Simulation summary

We ran r2SCAN+rVV10 shifted to the HSE06 gap on dithallium carbonate (C2/m) and found that its refractive index n at 589 nm for polarisation normal to (100) is 2.09, its refractive index at 589 nm for light polarized along c is 2.28 and its real part of the refractive index for E ∥ b at 589 nm is 2.33.

We ran r2SCAN meta-GGA on Hf$_{6}$AgAs$_{2}$ (P$\bar{6}$2m) and found that its shortest Hf–Ag distance is 2.69 Å and its shortest Hf–As distance is 2.79 Å.

When RbMnSeCl$_{6}$ (P1) is calculated with r2SCAN+U+rVV10, the electron DOS mass m$_{de}$ is 4.3 m₀, the conduction band effective density of states N$_{c}$ at room temperature is 2.2e+20 per cm³, the separation between the lowest conduction band and the next one of the same spin is 2.03 eV, the exchange splitting between the conduction band minima of the two spin channels is 1.77 eV, the hole mass is 4.5 m₀ and the hole density-of-states effective mass is 6.2 m₀.

We ran HSE06 hybrid DFT on Bi2Ga4O9 (Pbam) and found that its computed E$_{gap}$ is 4.25 eV. When Bi2Ga4O9 (Pbam) is measured, the band gap is 2.75 eV (powder).